First-principles data

Crystal  Symmetry  Case  measured  Theory  Remark  Result
CuBS₂  I4̄2d  +1% strain along the [110] axis, no transverse cell relaxation  CuBS2 (I-42d): optical gap 3.61 eV (at an unstated temperature, by diffuse reflectance, on a powder)  DFT-HSE06  -  computed band-gap energy 2.78 eV
Co2Al2Si  P-3m1  -  -  DFT-HSE06  -  lowest zone-centre optic mode frequency (negative when imaginary) 242.2 cm-1
Sc₈Zr₂ZnHg  I4/mmm  under uniaxial strain of +2% in the [110] direction  -  DFT (LDA)  -  atomic volume 21.2 Å3/atom
LuSc2InN4  P4/mmm  -  -  DFT-PBEsol  -  atomic volume 12.1 Å3/atom
2H-tin disulfide  -  +1.5% [0001]/[112̄0] shear strain  unstrained SnS2 (P-3m1): highest zone-centre phonon 339 cm⁻¹ (single crystal, room-temperature far-infrared reflectivity)  DFT (LDA)  doubtful: it relaxed to a cell whose proportions differ from the given one's by over 8%; without LO-TO splitting  highest-frequency Γ mode without LO–TO splitting 335 cm-1
MgZnO₂  I4₁/amd  -1.5% (001) biaxial strain  -  DFT-r2SCAN  -  atomic volume 9.4 Å3/atom
half-Heusler ZrIrSb  -  -  -  DFT (LDA)  -  hole effective mass (harmonic mean over directions) 0.367 m_0
Ga3BP4  Pmm2  -  -  HISS+SOC  -  computed E_g^dir 1.883 eV